{"formula": "MgFe4MoO8", "sg": "P-1", "xc": "r²SCAN+U", "atomic volume [Å^3/atom]": 11.0}
{"formula": "platinum dioxide", "sg": "I41/amd", "case": "NM calculation", "xc": "r²SCAN+rVV10", "atomic volume [Å^3/atom]": 12.4}
{"formula": "Ag2OsTaO6", "sg": "P21/c", "xc": "r²SCAN", "atomic volume [Å^3/atom]": 11.8}
{"formula": "iron(III) fluoride", "sg": "R32", "observed": "FeF3 (R-3c): volume = 12.98 Å³/atom (diffraction)", "xc": "r²SCAN+U", "atomic volume [Å^3/atom]": 14.5}
{"formula": "Li2SrSiS4", "sg": "I-42m", "xc": "r²SCAN+rVV10", "atomic volume [Å^3/atom]": 20.2}
{"formula": "tetragonal lanthanum oxyfluoride", "observed": "volume = 16.32 Å³/atom (diffraction)", "xc": "HSE", "atomic volume [Å^3/atom]": 16.1}
{"formula": "Sr4Fe4O11", "sg": "Cmmm", "observed": "volume = 12.17 Å³/atom (diffraction)", "xc": "r²SCAN+U", "atomic volume [Å^3/atom]": 12.3}
{"formula": "Na2Li3AuS3", "sg": "Cccm", "xc": "r²SCAN", "atomic volume [Å^3/atom]": 18.8}
{"formula": "NaAgS", "sg": "C2/m", "xc": "r²SCAN+rVV10", "atomic volume [Å^3/atom]": 20.6}
{"formula": "HfIrSi", "sg": "Pnma", "xc": "r²SCAN", "atomic volume [Å^3/atom]": 15.7}
{"formula": "Lu2Se3", "sg": "C2/m", "xc": "r²SCAN+rVV10", "atomic volume [Å^3/atom]": 25.2}
{"formula": "Rb2Ba(CO3)2", "sg": "R-3m", "xc": "PBE0", "atomic volume [Å^3/atom]": 17.6}